* sodium gold oxide Na$_{4}$Au$_{2}$O [P4/nmm]: r²SCAN bulk modulus B 53 GPa
* chromium tantalum oxide CrTaO$_{4}$ [Pmc2$_{1}$]: r²SCAN+U bulk modulus B 123 GPa [experiment: CrTaO4 (alloy, P42/mnm): bulk modulus 181 GPa]
* MgBe2B2 [P-3m1]: r²SCAN+rVV10 bulk modulus B 104 GPa
* Be$_{6}$SiO$_{8}$ [Pmn2$_{1}$]: r²SCAN bulk modulus B 185 GPa
* calcium palladium oxide CaPd$_{3}$O$_{6}$ [Cmmm]: r²SCAN bulk modulus B 187 GPa
* Pd$_{2}$Zn intermetallic [I4/mmm]: LDA bulk modulus B 200 GPa
* rubidium telluride Rb$_{2}$Te$_{2}$ [P6$_{3}$/mmc]: r²SCAN+rVV10 bulk modulus B 13 GPa
* PbHg3Ti4O12 [Im-3]: r²SCAN+rVV10 bulk modulus B 211 GPa
* Ti$_{3}$Mo intermetallic [Immm]: r²SCAN bulk modulus B 135 GPa
* K$_{3}$TeSe$_{2}$Cl [Amm2]: r²SCAN+rVV10 bulk modulus B 19 GPa
* silver copper tantalum sulfide AgCu$_{2}$TaS$_{4}$ [P-42m]: r²SCAN+rVV10 bulk modulus B 38 GPa
* Li$_{16}$Cu$_{5}$Ge$_{5}$Te$_{3}$ [R3m]: r²SCAN bulk modulus B 44 GPa
* potassium zinc telluride K$_{2}$ZnTe$_{2}$ [Ibam]: r²SCAN bulk modulus B 19 GPa
* La2(SeO3)3 [Cc]: r²SCAN bulk modulus B 57 GPa
* KBaCu intermetallic [P-3m1]: r²SCAN bulk modulus B 9 GPa
* Ti$_{2}$Cu$_{3}$ intermetallic [I4/mmm]: r²SCAN bulk modulus B 147 GPa